Computed values

At the PBEsol+D3(BJ) level, Zn5S4Te (I-4m2, no. 119) shows a calculated smallest direct gap of 1.344 eV. According to r2SCAN0, TiSnPtS6 (R3) has a calculated smallest direct gap of 2.706 eV. According to SCAN, Cd3Sc3Bi3SeS2 (Cm, no. 8) has a calculated smallest direct gap of 0.338 eV. According to r²SCAN, HgGeCl6 (R-3, no. 148) has a calculated smallest direct gap of 1.672 eV. At the GLLB-SC level, TiSi3C4 (Amm2, no. 38) (under biaxial strain of -2% in the (001) plane) shows a calculated smallest direct gap of 2.597 eV. At the LDA level, InGaP2 (P3m1, no. 156) (under 1 GPa pressure) shows a calculated smallest direct gap of 0.683 eV. Measurements on Ga0.5In0.5P (alloy, F-43m) at ambient pressure find a band gap of 1.9 eV (298 K, direct, random alloy (disordered Ga/In)). According to LAK, CuCNTe (R3m, no. 160) has a calculated smallest direct gap of 1.691 eV. According to HSE12+SOC, Cu2CdSnS2Se2 (Fmm2, no. 42) has a calculated smallest direct gap of 1.148 eV. According to RS-DDH, SrZnS2O8 (P-3m1, no. 164) has a calculated smallest direct gap of 9.055 eV. At the GGA-PBEsol level, Ag2InGaSe2Te2 (C2, no. 5) (under biaxial strain of +1% in the (001) plane) (remark: doubtful: the gap is so narrow that the bands may be crossed or inverted) shows a calculated smallest direct gap of 0.111 eV. According to HSEsol, NaGeP (R3m, no. 160) has a calculated smallest direct gap of 2.127 eV. According to GW (G0W0@r2SCAN), CdB2GeO6 (R-3, no. 148) has a calculated smallest direct gap of 6.398 eV. At the vdW-DF3-opt2 level, LiIO3 (P6_3, no. 173) shows a calculated smallest direct gap of 3.268 eV. According to HSE06+D3, PbCdBr2I2 (C2/m) (+3.38% shear strain between [010] and [001]) has a calculated smallest direct gap of 3.738 eV, an energy relative to the unstrained cell of 1.466 meV/atom and a shear stress of 0.373 GPa. According to HSE06+D3(BJ), 2H-SnS2 (P-3m1) (-0.8% uniaxial strain along [11-20]) has a calculated smallest direct gap of 2.783 eV. Experimentally, unstrained SnS2 (P-3m1) has a smallest direct gap of 2.88 eV (optical measurement). At the HSE level, CaMgO2 (Pmmn, no. 59) (under biaxial strain of +1.6% in the (001) plane) shows a calculated smallest direct gap of 5.716 eV.